Computed values

SrScB4C4 (No. 83), -1% uniaxial deformation along [110]; PBEsol; unit-cell edge length c 3.584 Å; density 3.657 g cm⁻³; average nearest-neighbour interatomic distance 1.746 Å; shortest Sc–X distance (X in the first shell) 2.642 Å; maximum first-shell Sc–neighbour separation r_max 2.728 Å; average lateral strain 0.238 %
CaPbTi2O5S (No. 38), pressurized to 10 GPa; PBE; unit-cell parameter a 3.587 Å; length of lattice vector b 8.409 Å; unit-cell edge length c 9.085 Å; density 5.515 g cm⁻³; average nearest-neighbour interatomic distance 1.999 Å; shortest Ti–X distance (X in the first shell) 1.744 Å
MnCo3 (No. 221); LDA (remark: doubtful); density of states N(E) averaged over approximately E_F ± 0.2 eV 1.287 states/eV per atom; avg. Fermi velocity v_F 2.313 10⁵ m/s; spin polarization ratio near the Fermi energy 73.23 %; maximum local spin moment 2.700 Bohr magnetons; vs lab value: Co0.75Mn0.25 (alloy, Fm-3m): ordered moment = 0.6 μB (for Co, average moment)
IrCu7 (No. 123); SevenNet-l3i5 (machine-learned potential); bulk modulus B_0 163 GPa
HfTiS2Se2, 2D slab, isotropic in-plane strain of -1.6%; HSE03; ionization potential 5.84 eV
MoSiAs (No. 129); PET-OMAD-S (machine-learned potential); E_f -0.37 eV/atom
tetradymite-type Bi2Se2Te; LDA; E_f -0.31 eV/atom; vs lab value: formation enthalpy = -128 kJ/mol
Y2PCl3 (P4/mmm); PET-MAD-S 1.6 (machine-learned potential) (remark: without LO-TO splitting); highest phonon wavenumber at q = 0 (without LO–TO splitting) 251 1/cm
YAl5N6 (No. 164); PET-OMat-S+D3(BJ) (machine-learned potential); E_f -1.36 eV/atom
ZrNb3Mo2N6 (No. 156), (0001) in-plane biaxial strain of +2.4%; PET-OMAD-S (machine-learned potential); strain energy 19.77 meV/atom; mean biaxial stress (tension positive) 11.89 GPa
CsInO2 (No. 194), pressurized to 16 GPa; PBEsol; volume 14.7 Å3/atom
Hf3ZrO8 (No. 38), under +1.12% shear between [010] and [100]; PBE; average nearest-neighbour interatomic distance 2.066 Å; shortest O–X distance (X in the first shell) 2.061 Å; maximum first-shell O–neighbour separation r_max 2.079 Å
TaW3N4 (No. 38), (001) in-plane biaxial strain of -1%; r2SCAN; volume 10.2 Å3/atom
Ba2Si3 (No. 44); r2SCAN; density of states N(E) averaged over approximately E_F ± 0.2 eV 0.505 states/eV per atom
Al5InN6 (No. 123); BLYP; hole effective mass m_h* harmonically averaged over directions 0.472 m0
fcc palladium; LDA; volume 14.1 Å3/atom; vs lab value: volume = 14.71 Å³/atom (diffraction)